| crystal | symmetry | case | experimental value | functional | remark | result |
|---|---|---|---|---|---|---|
| rhombohedral ordered Mg0.4Zn0.6S0.8Se0.2 | R3m | lattice fixed to that of Mg2Cd3S4Se | - | N12-SX | - | theoretical smallest direct gap 2.421 eV |
| skippenite (Bi2Se2Te) | - | (0001) biaxial strain, ε = +0.75% | - | GFN1-xTB (tight binding) | - | lowest optical phonon at the zone centre (negative if imaginary) 50.84 cm⁻¹ |
| cubic Ba3MgO4 | Pm-3m | - | - | DFT-HSE06 | doubtful: the cell and its end members may not have kept one structure | energy of mixing from MgO and BaO in the Fm-3m structure 389.5 meV/atom |
| rhombohedral MgIn2HfO6 | R3 | uniaxial strain ε = -3% along [11-20] | - | DFT-HSE06 | - | lowest optical phonon at the zone centre (negative if imaginary) 123.5 cm⁻¹ |
| rhombohedral MgLu2GeO6 | R3 | lattice fixed to that of MgIn2GeO6 | - | r²SCAN+D3(BJ)-ATM | - | theoretical band gap 4.94 eV |
| tetragonal HfNi4 | I4/m | - | - | DFT-r2SCAN | - | formation energy -0.26 eV/atom |
| Ca2Cu2PAs | P-6m2 | +1.6% uniaxial strain along [1-100], other dimensions held | - | DFT-r2SCAN | without LO-TO splitting | highest zone-center phonon frequency 262 cm-1 |
| trigonal Zr5VC6 | P-3m1 | - | - | rVV10 | - | density of states within about 0.4 eV of the Fermi level 0.280 states/eV per atom |
| trigonal Hf2TiSe3Te3 | P3m1 | uniaxial ε_[11-20] = +4.5%, ε_⊥ = 0 | - | rVV10 | - | density of states within about 0.2 eV of the Fermi level 0.278 states/eV per atom; energy relative to the unstrained cell 14.21 meV/atom; uniaxial stress, positive in tension 3.560 GPa |
| rhombohedral In2Al5As6Sb | R3m | - | - | DFT-r2SCAN | - | lattice constant a 4.137 Å; lattice constant c 71.48 Å; density 4.399 g/cm³; mean distance to the nearest neighbour 2.504 Å |
| tetragonal ordered W0.375Mo0.625 | P4/mmm | - | - | DFT-r2SCAN | - | density 13.61 g/cm³; mean distance to the nearest neighbour 2.733 Å; lattice constant a 3.157 Å; lattice constant c 12.63 Å; mean distance from the Mo site to its first shell of neighbours 2.892 Å |
| rhombohedral ordered LaIn0.5Ga0.5O3 | R-3 | - | - | r²SCAN+D3(BJ) | - | formation energy -2.90 eV/atom |
| SnCl3Br | Pmn21 | at 3 GPa | - | HSE06+D3 | - | theoretical smallest direct gap 4.105 eV |
| hexagonal La3CuGeSe7 | P63 | - | volume 25.46 Å³/atom (diffraction) | PET-MAD-S 1.6 (machine-learned potential) | - | volume 25.9 Å³/atom |
| RbPN2 | Fd-3m | - | - | GAM | doubtful | hole mass (harmonic mean over directions) 0.744 m_e |
| rhombohedral ordered Ge0.5Si3.5C | R3m | (0001) biaxial strain, ε = -1% | - | HSE03 | - | theoretical band gap 0.00 eV |
| monoclinic ordered MgAs0.5P1.5 | C2 | - | - | DFT-HSE06 | - | volume 22.1 Å³/atom |
| tetragonal Sc3Cu2Al | P4/mmm | - | - | DFT-r2SCAN | - | density 4.498 g/cm³; mean distance to the nearest neighbour 2.810 Å; lattice constant a 3.262 Å; lattice constant c 10.02 Å; mean distance from the Sc site to its 12 nearest neighbours 2.980 Å |
| trigonal Cd2B | P-3m1 | - | - | DFT-r2SCAN | - | volume 16.2 Å³/atom |
| rhombohedral ordered In0.5Al0.5P0.25Sb0.75 | R3m | (0001) biaxial strain, ε = -3% | - | PET-OMat-S (machine-learned potential) | - | volume 29.4 Å³/atom |
| monoclinic ordered AgInSe0.5S1.5 | C2 | (001) biaxial strain, ε = +0.5% | - | DFT (LDA) | - | energy relative to the unstrained cell 0.248 meV/atom; mean in-plane stress, positive in tension 0.329 GPa |
| InGa5B2As8 | R3m | - | - | MACE-MPA-0 (machine-learned potential) | - | bulk modulus 68 GPa |
| CsAuHgTe2 | Cmme | - | - | DFT-HSE06 | - | theoretical band gap 1.48 eV |
| MgBeGeSiAs4 | I-4 | - | - | DFT-HSE06 | - | formation energy -0.28 eV/atom |
| tetragonal Ti4IrZn3 | P4/mmm | - | - | BEEF-vdW | - | density of states within about 0.2 eV of the Fermi level 0.890 states/eV per atom |
| Sn5Si | P-62m | - | - | WC | doubtful | density of states within about 0.2 eV of the Fermi level 0.495 states/eV per atom |
| GeSi3O8 | Pmmm | - | - | TASK | - | theoretical smallest direct gap 6.043 eV |
| trigonal WNbCSn | P-3m1 | - | - | DFT-PBEsol | without LO-TO splitting | highest zone-center phonon frequency 657 cm-1 |
| tetragonal V5RuGe2 | P-4m2 | - | - | DFT-HSE06 | - | theoretical band gap 0.00 eV |
| hexagonal tricopper arsenide (Cu3As) | P6322 | - | - | DFT-HSE06 | - | lowest optical phonon at the zone centre (negative if imaginary) -72.33 cm⁻¹ |
| cubic Zr3TaC | Pm-3m | - | - | r²SCAN+D3(BJ)+SOC | - | formation energy -0.23 eV/atom |
| tetragonal Cs4TlI4Cl | I4 | uniaxial ε_[100] = +1.6%, ε_⊥ = 0 | - | PET-OMAD-S (machine-learned potential) | - | lowest optical phonon at the zone centre (negative if imaginary) 20.32 cm⁻¹ |